When Ga1 Ni2 Zn1 in P6$_{3}$/mmc is calculated with MACE-MPA-0 (machine-learned potential) (remark: without LO-TO splitting), the top zone-centre optical mode is 242 cm^-1.
We ran rVV10 on Mo2 S4 Se2 Ti1 in P-3m1 (remark: without LO-TO splitting) and found that its top zone-centre optical mode is 392 cm^-1.
We ran PBEsol on Cu1 La1 O2 in Pmma (remark: without LO-TO splitting) and found that its top zone-centre optical mode is 625 cm^-1. In the lab, Cu1 La1 O2 (3-layer polytype, R-3m) shows a highest zone-centre phonon of 652 cm⁻¹ (powder, Raman).
We ran r²SCAN on K2 Li1 Na1 S1 Se1 in Pmm2 ((100) biaxial strain, ε = +0.5%) (remark: without LO-TO splitting) and found that its top zone-centre optical mode is 301 cm^-1.
When Ta2Sn2S7Se in P3m1 (+1.5% uniaxial strain along [11-20]) is calculated with rVV10 (remark: without LO-TO splitting), the top zone-centre optical mode is 352 cm^-1.
We ran MACE-MPA-0 (machine-learned potential) on Rb3NbO4 in I4/mmm (remark: without LO-TO splitting) and found that its top zone-centre optical mode is 733 cm^-1.
When As2 Sc1 Si2 Zr1 in P4mm is calculated with HISS (remark: without LO-TO splitting), the top zone-centre optical mode is 294 cm^-1.
We ran vdW-DF-C09 on rocksalt InP ((110) biaxial strain, ε = -0.5%) (remark: without LO-TO splitting) and found that its top zone-centre optical mode is 183 cm^-1. Measurements on unstrained InP (zincblende, F-43m) find a highest zone-centre phonon of 308.2 cm⁻¹ (4.2 K, quoted from earlier work).
We ran PET-OMat-S (machine-learned potential) on Au10 In1 Sn1 in C2/m (remark: without LO-TO splitting) and found that its top zone-centre optical mode is 133 cm^-1.
We ran r2SCAN+D3(BJ) on Bi1 O4 Sb1 in I4$_{1}$/a (remark: without LO-TO splitting) and found that its top zone-centre optical mode is 720 cm^-1. Measurements on Bi1 O4 Sb1 (C2/c) find a highest zone-centre phonon of 783 cm⁻¹ (powder, Raman).
When Au4 Hf1 in I4/m is calculated with PET-OMat-S (machine-learned potential) (remark: without LO-TO splitting), the top zone-centre optical mode is 130 cm^-1.
We ran r²SCAN on CrB4 in Immm (+1.6% biaxial strain in the (001) plane) (remark: without LO-TO splitting) and found that its top zone-centre optical mode is 946 cm^-1.
When Cu2 O3 Sr1 in Pmmn (-0.5% axial strain in the [001] direction) is calculated with MACE-MPA-0 (machine-learned potential) (remark: without LO-TO splitting), the top zone-centre optical mode is 562 cm^-1.
When TiCu2 in P6/mmm is calculated with SOGGA11 (remark: without LO-TO splitting), the top zone-centre optical mode is 224 cm^-1.
When I2 K1 O6 Rb1 in Pm is calculated with SevenNet-0 (machine-learned potential) (remark: without LO-TO splitting), the top zone-centre optical mode is 777 cm^-1.
When Al2 B6 Ga1 in R-3m is calculated with r²SCAN (remark: without LO-TO splitting), the top zone-centre optical mode is 958 cm^-1.